Calculated properties

[GGA-PBEsol] WC-type RuB: ΔHf = -0.36 eV/atom
[HSE] La3FeO6 (space group Cmc2_1, No. 36): ΔHf = -3.14 eV/atom
[HSE] Sr2TiGeO6 (space group Fm-3m, No. 225): ΔHf = -2.80 eV/atom
[LDA] ordered W0.5Mo0.5B (space group I4_1md, No. 109): ΔHf = -0.50 eV/atom
[r²SCAN] ThSi2N4 (space group Pnma, No. 62): ΔHf = -0.99 eV/atom
[r2SCAN+U] Mg32BeV7O40 (space group P4/m, No. 83): ΔHf = -2.85 eV/atom
[r²SCAN] Ac2FeAlO6 (space group Fm-3m): ΔHf = -3.18 eV/atom
[r2SCAN+rVV10] TcB3O8 (space group P2_12_12_1, No. 19): ΔHf = -2.09 eV/atom
[r²SCAN] GaTaNb4O12 (space group Cmmm, No. 65): ΔHf = -2.72 eV/atom
[r2SCAN+rVV10] Sr4Al6O12S (space group I-43m, No. 217): ΔHf = -3.27 eV/atom
[r²SCAN] Na2BaCuGaSi3 (space group Pmn2_1, No. 31): ΔHf = -0.26 eV/atom
[r²SCAN] UZrC2 (space group Fd-3m, No. 227): ΔHf = -0.64 eV/atom
[r²SCAN] Be2Al3As3Te2 (space group Imm2): ΔHf = -0.55 eV/atom
[r²SCAN] Al7IrW12O48 (space group P1, No. 1): ΔHf = -2.43 eV/atom
[GGA-PBEsol] Zr2Si3 (space group Pmmn, No. 59): ΔHf = -0.84 eV/atom
[HSEsol] Mg3Zn8SnTe12 (space group P1, No. 1): ΔHf = -0.61 eV/atom
[r2SCAN+rVV10] Ni2SnSb (space group Pmmn, No. 59): ΔHf = -0.28 eV/atom
[r2SCAN+rVV10] W3SbSe5 (space group Pm, No. 6): ΔHf = -0.38 eV/atom
[r²SCAN] Ir9O (space group Cmcm, No. 63): ΔHf = 0.07 eV/atom
[HSE06+D3] NiMo17S36 (space group Amm2), no spin: ΔHf = -0.87 eV/atom
[r²SCAN] MgGa2N2 (space group P6_3/mmc, No. 194): ΔHf = -0.67 eV/atom
[r²SCAN] La4CuGaP2F2 (space group P6_3/mmc, No. 194): ΔHf = -2.08 eV/atom
[r²SCAN] Ba31O30(OH)Br (space group P1, No. 1): ΔHf = -2.70 eV/atom
[r2SCAN+rVV10] monoclinic Cu2GeS3 (space group Cc): ΔHf = -0.42 eV/atom; vs lab value: formation enthalpy = -214 kJ/mol (by electromotive force measurements)